First-principles data

AsO3Sn (Fm-3m) | SevenNet-l3i5 (machine-learned potential) | volume: 12.7 Å³/atom
Al2Ga (I4/mmm), under an applied pressure of 2.5 GPa | MS2 | volume: 16.1 Å³/atom
HfN2Ta (Amm2) | GGA-PBEsol | volume: 10.9 Å³/atom
AlAs2B (Cm) | PET-MAD-S 1.6 (machine-learned potential) | volume: 19.4 Å³/atom
HfNi3Zr2 (Amm2), uniaxially strained by +3.6% along [100] | GGA-PBE | volume: 16.7 Å³/atom
hexagonal lanthanum oxysulfide (P-3m1), +1.2% (10-10) biaxial strain | GGA-PBEsol | volume: 19.4 Å³/atom; vs experimental value: unstrained La2O2S (P-3m1): volume = 19.70 Å³/atom (diffraction)
Zn4CI4 (I4/mmm) | PET-MAD-S 1.6 (machine-learned potential) | volume: 22.8 Å³/atom
Pb3GaPO7 (P63mc) | MACE-MPA-0 (machine-learned potential) | volume: 17.4 Å³/atom
HfWO5 (Cc) | vdW-DF | volume: 13.0 Å³/atom
Ge3Si3Y10 (P-62m) | MACE-MPA-0 (machine-learned potential) | volume: 24.9 Å³/atom
As2B3Sb (Imm2), chemically ordered, Cm | GGA-PBE | volume: 15.4 Å³/atom
HfO8Zr3 (R-3m), under an applied pressure of 5 GPa | MACE-MPA-0+D3(BJ) (machine-learned potential) | volume: 10.9 Å³/atom